Calculated properties

[MACE-MPA-0 (machine-learned potential)] cubic Cs₂LiInCl₆ (space group Fm3̄m, no. 225): formation energy per atom = -1.77 eV atom⁻¹
[vdW-DF-C09] rhombohedral HfTiC (space group R3m, no. 160): formation energy per atom = -0.73 eV atom⁻¹
[PBE+D3] monoclinic BiSbSeTe₂ (space group Pm, no. 6), sheet, 1-layer-thick film (remark: doubtful: it includes the strain energy of another functional's geometry): formation energy per atom = -0.15 eV atom⁻¹
[MACE-MPA-0 (machine-learned potential)] orthorhombic CaZnO₂ (space group Cmmm, no. 65): formation energy per atom = -2.22 eV atom⁻¹
[DFT-r2SCAN] monoclinic LuNbO₄ (space group P2/c, no. 13): formation energy per atom = -3.47 eV atom⁻¹
[LAK] orthorhombic PdPtGe₂ (space group Pmn2₁, no. 31) (remark: doubtful: it includes the strain energy of another functional's geometry): formation energy per atom = -0.35 eV atom⁻¹
[DFT-PBE] HfZrS2O2 (space group Cmmm): formation energy per atom = -2.34 eV atom⁻¹
[PET-MAD-S 1.6 (machine-learned potential)] orthorhombic NbWS₄ (space group Pmmn, no. 59) (remark: doubtful: it includes the strain energy of another functional's geometry): formation energy per atom = -1.08 eV atom⁻¹
[PET-OMAD-S (machine-learned potential)] monoclinic In₂GaAl₂PAs₄ (space group Cm, no. 8): formation energy per atom = -0.31 eV atom⁻¹
[DFT-r2SCAN] AgO4I (space group I-42m) (remark: doubtful: it includes the strain energy of another functional's geometry): formation energy per atom = -0.16 eV atom⁻¹
[r²SCAN+D3(BJ)] tetragonal LiAlSi (space group P4/nmm, no. 129) (remark: doubtful: it includes the strain energy of another functional's geometry): formation energy per atom = -0.18 eV atom⁻¹
[DFT-PBEsol] monoclinic Ge₂BiSbTe₄Se (space group Cm, no. 8): formation energy per atom = -0.11 eV atom⁻¹
[PBE+D3(BJ)] Be2PI (space group R3m), sheet, 1 layer: formation energy per atom = -0.19 eV atom⁻¹
[DFT-PBEsol] orthorhombic K₂Na₂PCl (space group Pmn2₁, no. 31): formation energy per atom = -0.78 eV atom⁻¹
[DFT (LDA)] monoclinic Ti₂N₂O (space group Cc, no. 9) (remark: doubtful: it includes the strain energy of another functional's geometry): formation energy per atom = -2.24 eV atom⁻¹
[DFT (LDA)] trigonal InGa₂Al₃P₆ (space group P31m, no. 157): formation energy per atom = -0.49 eV atom⁻¹
[r²SCAN+D3(BJ)] monoclinic SnGe₃O₈ (space group C2, no. 5) (remark: doubtful: it includes the strain energy of another functional's geometry): formation energy per atom = -1.69 eV atom⁻¹
[DFT-r2SCAN] GeSnSi4N8 (space group Pm) (remark: doubtful: it includes the strain energy of another functional's geometry): formation energy per atom = -0.76 eV atom⁻¹
[DFT-r2SCAN] V4Fe4BiSb3 (space group P-43m): formation energy per atom = 0.01 eV atom⁻¹
[PET-OMat-S (machine-learned potential)] trigonal Co₂Ta₅NbS₁₂ (space group P321, no. 150): formation energy per atom = -1.00 eV atom⁻¹
[PET-OMat-S (machine-learned potential)] monoclinic HfTi₃AuZn (space group Cm, no. 8): formation energy per atom = -0.27 eV atom⁻¹
[PET-OMAD-S+D3(BJ) (machine-learned potential)] monoclinic HfSn₂Se₆ (space group C2/m, no. 12): formation energy per atom = -0.64 eV atom⁻¹
[DFT-PBEsol] tetragonal MnFeCo (space group I4mm, no. 107) (remark: doubtful): formation energy per atom = 0.01 eV atom⁻¹
[MACE-MPA-0 (machine-learned potential)] CuAl₂O₄ spinel: formation energy per atom = -2.41 eV atom⁻¹ [observed: formation enthalpy -1824 kJ/mol (powder, DSC of the reaction with CO)]